First-principles data

1. B2 CsBr: DFT-PBEsol bulk modulus B 16 GPa; vs lab value: bulk modulus = 15.8 GPa (295 K, average of room-temperature measurements in Landolt-Börnstein)
2. B2AsSb [No. 160], ε_[0001] = +3%, uniaxial: DFT-PBEsol bulk modulus B 107 GPa
3. B2 CoAl, at 3 GPa: DFT-PBEsol bulk modulus B 207 GPa; vs lab value: CoAl (Pm-3m) at ambient pressure: bulk modulus = 162 GPa
4. MgCuO2 [R3m]: MACE-MPA-0 (machine-learned potential) bulk modulus B 119 GPa
5. PbSnTe2 [No. 166]: PET-OMAD-S (machine-learned potential) bulk modulus B 40 GPa
6. TiMoC [No. 156]: DFT-r2SCAN (remark: doubtful: the cell is unstable against strain in DFT) bulk modulus B 231 GPa
7. HfZrCN [P4/mmm]: DFT-r2SCAN bulk modulus B 257 GPa
8. zinc-blende BeS: DFT-PBEsol bulk modulus B 97 GPa; vs lab value: bulk modulus = 105 GPa
9. ordered Hf0.25Zr0.75N [No. 187]: PET-MAD-S 1.6 (machine-learned potential) bulk modulus B 235 GPa
10. ordered K0.25Li0.75Br [No. 221]: DFT-PBE bulk modulus B 20 GPa
11. TiWAl6 [P4/mmm]: EAM (force field) (remark: doubtful: it relaxed to a cell whose proportions differ from the given one's by over 8%) bulk modulus B 83 GPa
12. niningerite (MgS), ε_[110] = +1.5%, uniaxial: DFT-PBEsol bulk modulus B 76 GPa; vs lab value: MgS (Fm-3m): bulk modulus = 78.9 GPa (powder, high-pressure equation of state)
13. SrB6 [No. 221]: DFT-PBEsol bulk modulus B 152 GPa
14. Li3As [No. 194]: DFT-PBEsol bulk modulus B 37 GPa
15. ordered Cs0.75Rb0.25Cl [No. 221]: DFT-PBEsol bulk modulus B 15 GPa
16. Al2S3 [No. 167]: PET-OMAD-S (machine-learned potential) bulk modulus B 100 GPa
17. MoCo2Al [No. 123]: DFT-PBEsol bulk modulus B 236 GPa
18. AlB2N3 [I-4m2], +1.6% biaxial strain in the (001) plane: DFT-PBEsol bulk modulus B 278 GPa
19. GaAl2PAs2 [No. 8]: DFT-PBEsol bulk modulus B 76 GPa
20. delafossite ScCuO2 [R-3m]: PET-OMAD-S (machine-learned potential) bulk modulus B 143 GPa
21. Ge5C [No. 119]: PET-OMAD-S (machine-learned potential) bulk modulus B 87 GPa
22. cubic BAs, (001)-plane biaxial strain: +1.5%: DFT-PBEsol bulk modulus B 128 GPa; vs lab value: unstrained BAs (cubic, F-43m): bulk modulus = 148 GPa
23. tetragonal YC2 [No. 139]: DFT-PBEsol bulk modulus B 124 GPa
24. CaMgO2 [No. 123]: DFT-PBEsol bulk modulus B 131 GPa
25. Y2BiAs [No. 123]: PET-OMAD-S (machine-learned potential) bulk modulus B 64 GPa
26. NbAs [No. 187]: PET-OMAD-S (machine-learned potential) bulk modulus B 152 GPa; vs lab value: NbAs (tetragonal, I41md): bulk modulus = 179.6 GPa (powder, 300 K, high-pressure XRD)
27. B2 PdCu: DFT-PBE bulk modulus B 159 GPa
28. rock-salt SrS, at 1 GPa: DFT-PBEsol bulk modulus B 58 GPa; vs lab value: SrS (Fm-3m) at ambient pressure: bulk modulus = 58 GPa
29. ordered Hf0.25Ti0.75NiSn [No. 215]: PET-OMAD-S (machine-learned potential) bulk modulus B 130 GPa
30. B4PAsSb2 [I-42m]: DFT-PBEsol bulk modulus B 126 GPa
31. YAl2Si2 [P-3m1]: DFT-PBEsol bulk modulus B 83 GPa
32. rock-salt CaS [Fm-3m]: PET-OMAD-S (machine-learned potential) bulk modulus B 62 GPa; vs lab value: bulk modulus = 56.7 GPa (oldhamite, XRD under pressure)